- CoPt3Ni2 [C2/m], +1.5% biaxial strain in the (001) plane: SevenNet-l3i5 (machine-learned potential) strain-induced change in total energy 3.997 meV per atom, average in-plane stress (tensile positive) 3.032 GPa
- ZnGeN2 (zinc germanium nitride) [P-6m2, hexagonal]: revTPSS calculated band-gap energy 0.00 eV [observed: ZnGeN2 (Pna21): band gap 3.4 eV (photoluminescence)]
- Al2O3 (aluminum oxide) [R3m, rhombohedral], +1.5% [11-20] uniaxial strain: PET-MAD-S 1.6 (machine-learned potential) strain-induced change in total energy 1.456 meV per atom, longitudinal stress in uniaxial tension (+) or compression (−) 3.506 GPa
- rubidium vanadium tungsten oxide Rb2VW3O12 [Cm, monoclinic]: PBE+U E_form -2.34 eV per atom
- trigonal K3NaCr2O8, +3% [0001] uniaxial strain: DFT-LDA (remark: doubtful) electron effective mass 4.73 mₑ
- CdSiN2 [P3m1], on the lattice of ZnSiN2: GGA-PBEsol elastic tensor component C11 225.5 GPa, elastic tensor component C12 324.6 GPa, elastic tensor component C13 267.8 GPa, elastic tensor component C33 619.7 GPa, elastic tensor component C44 -950.4 GPa
- ThOSe (thorium oxyselenide) [P4/nmm, tetragonal]: SevenNet-l3i5 (machine-learned potential) elastic tensor component C44 44.93 GPa, ν_VRH 0.317, longitudinal wave speed cL in a polycrystal 4.343 km s⁻¹, S-wave velocity of the polycrystalline material 2.246 km s⁻¹, Debye temperature ΘD from the average sound velocity 278.9 K [observed: Debye temperature 368 K (PbFCl type, calorimetric, extrapolated to 0 K)]
- cubic CsSnBr3 [Pm-3m], +2.4% biaxial strain in the (001) plane: GW (G0W0 from PBE) calculated band-gap energy 1.11 eV
- wurtzite magnesium selenide [P63mc, hexagonal]: WC lowest q = 0 optical phonon frequency ν_opt (minus sign if imaginary) 60.71 cm^-1
- VSe [Fm-3m]: GGA-PBEsol (remark: not the ground state) density of states within about 0.2 eV of the Fermi energy 1.515 states/eV per atom, mean Fermi velocity ⟨vF⟩ 2.041 10⁵ m/s, spin polarisation near the Fermi level 82.99 %, Hill shear modulus 17.22 GPa, isotropic Young's modulus in the Voigt–Reuss–Hill (VRH) scheme 48.18 GPa, elastic tensor component C11 185.1 GPa
- ordered Mg0.5Zn0.5O [Cm, monoclinic], -1% [100] uniaxial strain: GGA-PBEsol a 11.59 angstrom, lattice parameter b 3.282 angstrom, c lattice constant 5.615 angstrom, theoretical density 4.277 g/cc, average nearest-neighbour interatomic distance 1.966 angstrom, shortest center-to-vertex distance in the O coordination polyhedron 1.961 angstrom
- Mo1 S2 Te2 W1 [P-6m2, hexagonal], uniaxially strained by +1% along [0001], zero transverse strain: PBE+D3(BJ) (remark: without LO-TO splitting) maximum zone-center phonon frequency (no LO-TO splitting) 431 cm^-1
- trigonal Te [P3121], +4.5% shear strain between [1-100] and [0001]: r²SCAN+D4 lowest q = 0 optical phonon frequency ν_opt (minus sign if imaginary) 82.79 cm^-1
- As2 In7 P5 [C2, monoclinic], C2 site ordering, fraction of unlike pairs = 48%: PET-OMAD-S (machine-learned potential) E_form -0.20 eV per atom
- rubidium manganese iron fluoride Rb2MnFe3F10 [P-1, triclinic]: PBE+U cell volume per atom 17.0 Å³ per atom
- intermetallic BiSn [Fm-3m, cubic], +1% [110] uniaxial strain: PBE+D3(BJ) strain-induced change in total energy 0.226 meV per atom, longitudinal stress in uniaxial tension (+) or compression (−) 0.243 GPa
- hafnium zirconium chromium nitride HfZrCr3N5 [Imm2, orthorhombic], with the lattice vectors of HfZrTi3N5: GGA-PBE average nearest-neighbour interatomic distance 2.151 angstrom, Cr-site bond length averaged over the 6 nearest neighbours 2.173 angstrom
- C1 Si1 Sn2 [P-6m2, hexagonal]: DFT-LDA density of states within about 0.2 eV of the Fermi energy 0.432 states/eV per atom, mean Fermi velocity ⟨vF⟩ 3.890 10⁵ m/s
- AgCoO2 (silver cobalt oxide) [R-3m, rhombohedral]: GGA-PBEsol cell volume per atom 10.4 Å³ per atom
- Ti2Nb3N5 [R-3m], -0.5% biaxial strain in the (11-20) plane: GGA-PBE cell volume per atom 10.3 Å³ per atom
- ordered In0.5Ga0.5N [Cm, monoclinic], -1% [010] uniaxial strain: GLLB-SC electron effective mass 0.10 mₑ
- ordered Cs0.5Rb0.5Ga3 [Cm, monoclinic]: SevenNet-l3i5 (machine-learned potential) cell volume per atom 26.5 Å³ per atom
- tetragonal LaOCl [P4/nmm], +3% biaxial strain in the (100) plane: GGA-PBE (remark: doubtful) harmonic average of the effective mass of holes over crystal directions 1.083 mₑ
- GeS (germanium monosulfide) [P63mc, hexagonal]: MACE-MPA-0 (machine-learned potential) (remark: doubtful: it includes the strain energy of another functional's geometry) E_form -0.08 eV per atom [observed: GeS (orthorhombic, Pnma): formation enthalpy -69 kJ/mol]
- La2FeScO6 [P4/mmm]: GGA-PBE density of states within about 0.2 eV of the Fermi energy 0.430 states/eV per atom, spin polarisation near the Fermi level -77.30 %
- cubic cadmium sulphide [F-43m, cubic]: PW91 calculated band-gap energy 1.14 eV [observed: band gap 2.42 eV (sphalerite, 298 K)]
- copper zinc oxide CuZnO2 [P3m1, trigonal]: GGA-PBEsol cell volume per atom 11.5 Å³ per atom
- B1 Ga2 Sb3 [P3m1, trigonal], under 1.5 GPa pressure: GGA-PBEsol density of states within about 0.2 eV of the Fermi energy 0.039 states/eV per atom
- lanthanum scandium titanium oxide La2ScTiO6 [Fm-3m, cubic]: GGA-PBE cell volume per atom 12.9 Å³ per atom
- molybdenum niobium telluride MoNbTe4 [P-6m2, hexagonal]: rVV10 DOS at the Fermi level 0.649 states/eV per atom
- tetragonal BiOCl [P4/nmm], -2% uniaxial strain along [001]: DFT-LDA strain-induced change in total energy 1.260 meV per atom, longitudinal stress in uniaxial tension (+) or compression (−) -1.157 GPa
- wurtzite gallium arsenide [P63mc, hexagonal], biaxially strained by -1.5% in the (0001) plane: GGA-PBE a 3.991 angstrom, c lattice constant 6.713 angstrom, theoretical density 5.189 g/cc, average nearest-neighbour interatomic distance 2.460 angstrom, shortest center-to-vertex distance in the Ga coordination polyhedron 2.460 angstrom, first-shell Ga bond distance (max.) 2.493 angstrom [observed: unstrained GaAs (F-43m): density 5.3165 g/cm³ (300 K); unstrained GaAs (P63mc): a = 3.989, c = 6.564 Å (powder)]